Simulation summary

formula  space group  system  expt.  method  remark  result
Rh2CoSb  I4/mmm  -  saturation moment per atom = 0.65 μB (tetragonal D0_22 Heusler, single crystal, 2 K, magnetometry)  PBEsol+SOC  -  magnetization M 0.5 μ_B/atom
B2 AlRh  -  -3% biaxial strain parallel to (110), zero out-of-plane strain  -  r2SCAN-L  -  density of states within about 0.2 eV of the Fermi energy 0.270 states/eV per atom; average band velocity magnitude at EF 5.653 10⁵ m/s; total energy per atom referenced to zero strain 40.45 meV atom⁻¹; average in-plane normal stress (+ tensile, − compressive) -17.15 GPa
VTa2N3  R32  -  -  PET-MAD-S 1.6 (machine-learned potential)  without LO-TO splitting  highest optical phonon frequency at Γ 623 cm-1
Al₂GaZnIn  I4mm  -  -  PBEsol+D3  -  formation energy from the elements 0.1 eV per atom
AlGa₅P₆  P3m1  -  -  HSE  -  computed energy band gap 2.2 eV
NbHfZr₂Se₈  C2/m  (100) biaxial strain, ε = +1%  -  r2SCAN+rVV10  -  maximum first-shell Nb–neighbour separation r_max 2.629 Å; εzz (z normal to the (100) plane) -0.548 %
Al₃Pd₂RuZr₃  P-62m  -  -  GGA-PBEsol  -  average volume per atom 17 Å^3/atom
Sn₄NiCo  R-3m  -  -  HSE12s  without LO-TO splitting  highest optical phonon frequency at Γ 205 cm-1
C9Si  R3m  -  -  r²SCAN  -  computed energy band gap 1.2 eV
MgY2ZrN4  I-42m  -  -  MACE-MPA-0 (machine-learned potential)  -  GH 37.58 GPa; polycrystalline Young's modulus (Hill) 101.0 GPa; C11 137.4 GPa; C12 93.15 GPa; C13 91.96 GPa; C33 139.9 GPa
CoPt₂Ni  P4/mmm  -  -  vdW-DF-cx  -  density of states within about 0.4 eV of the Fermi energy 1.385 states/eV per atom; electron spin polarization in an energy window around EF -55.13 %; maximum site-projected spin moment 1.907 μ_B
AlB2-type YB₂  -  -  volume = 11.98 Å³/atom (diffraction)  SCAN  -  average volume per atom 12 Å^3/atom
ordered Sn₀.₂₅Ge₀.₂₅Si₀.₅O₂  Immm  -  -  MS0  -  electron band mass 0.31 m₀
Co₄RhNb  F-43m  -  -  r²SCAN  doubtful  K0 223 GPa
scheelite WCaO₄  -  -  volume = 13.03 Å³/atom (diffraction)  r²SCAN  -  average volume per atom 13 Å^3/atom
GaIn₂Ir₃Hf₃Mg₃  Imm2  -  -  GGA-PBEsol  doubtful  electron band mass 1.07 m₀